Calculated properties

Task: estimate the DFT-PBEsol result for a V_Zr⁰ center in ZrPtSi₂ (Pmc2₁) (cell size N_atoms = 32).
Answer: density of states within about 0.4 eV of the Fermi level 0.448 states/eV per atom

Q: What does DFT-PBE give for brunogeierite (GeFe₂O₄)?
A: The density of states within about 0.4 eV of the Fermi level is 0.480 states/eV per atom, the spin polarisation near the Fermi level is -98.49 % and the largest spin moment on one atom is 3.436 μB.
When it is measured, the ordered moment is 3 μB (for Fe, give or take 0.1, in a non-coplanar order with six propagation vectors, by neutron diffraction, on a single crystal).

Q: What does DFT-PBE give for a Cd_Al center (next to 3 Ag, 6 Al, 4 Co and 1 Ru) in Ru₂Co₃AgAl₆ (P-3m1) (16.7% Cd-doped)?
A: The density of states within about 0.4 eV of the Fermi level is 0.595 states/eV per atom, the spin polarisation near the Fermi level is -11.14 %, the net spin moment of the cell is 0.834 μB and the largest spin moment on one atom is 0.736 μB.

Task: estimate the DFT-r2SCAN result for BaSn₅ (P6/mmm) (remark: doubtful).
Answer: density of states within about 0.4 eV of the Fermi level 0.402 states/eV per atom

Q: What does DFT-PBEsol give for a N_O center (6-fold site) in europium titanate (I4/mcm) (16.7% N-doped)?
A: The density of states within about 0.4 eV of the Fermi level is 0.631 states/eV per atom, the spin polarisation near the Fermi level is 97.71 %, the net spin moment of the cell is 13 μB and the largest spin moment on one atom is 6.296 μB.

Q: What does DFT-r2SCAN give for an As_N center (site 1 of 2) in TaNbN (P31m) (1 of 9 replaced)?
A: The density of states within about 0.4 eV of the Fermi level is 0.413 states/eV per atom.

Task: estimate the DFT-r2SCAN result for a Cl_O center (next to 1 W) in K₂TiWO₆ (Amm2) (1 of 18 replaced).
Answer: density of states within about 0.4 eV of the Fermi level 0.034 states/eV per atom

Q: What does PBE+D3(BJ) give for rock-salt InN (Fm-3m)?
A: The density of states within about 0.4 eV of the Fermi level is 0.022 states/eV per atom.

Task: estimate the DFT-PBE result for IrPtNi₂Si₄ (Pm).
Answer: density of states within about 0.4 eV of the Fermi level 0.263 states/eV per atom

Task: estimate the optB88-vdW result for a neutral Sb vacancy (4-fold site) in SrCu2Sb2 (P4/nmm) (30-atom cell).
Answer: density of states within about 0.4 eV of the Fermi level 0.284 states/eV per atom

Task: estimate the PBE+D3(BJ) result for a Tiᵢ⁰ center in TaTiSe₄ (P-6m2) (cell size N_atoms = 24).
Answer: density of states within about 0.4 eV of the Fermi level 0.605 states/eV per atom

Task: estimate the DFT (LDA) result for Bi substituting for Te (site 3 of 8) in ZrMo3Te8 (Pm) (1 in 16).
Answer: density of states within about 0.4 eV of the Fermi level 0.520 states/eV per atom

Q: What does optB88-vdW give for TiWGe₂Si₂ (F222)?
A: The density of states within about 0.4 eV of the Fermi level is 0.395 states/eV per atom.

Task: estimate the DFT-PBEsol result for a neutral Ti-on-Hf antisite in HfTiN (Pmn21) (24-atom cell).
Answer: density of states within about 0.4 eV of the Fermi level 0.511 states/eV per atom

Q: What does DFT (LDA) give for MnNiGe (P6₃/mmc) (-2% biaxial strain in the (0001) plane, indexed on the ordered cell)?
A: The density of states within about 0.4 eV of the Fermi level is 0.756 states/eV per atom, the spin polarisation near the Fermi level is -20.14 % and the largest spin moment on one atom is 2.454 μB.

Task: estimate the r2SCAN+rVV10 result for Sb substituting for Ta in TaWS4 (P-6m2) (1 in 4) (remark: doubtful).
Answer: density of states within about 0.4 eV of the Fermi level 0.192 states/eV per atom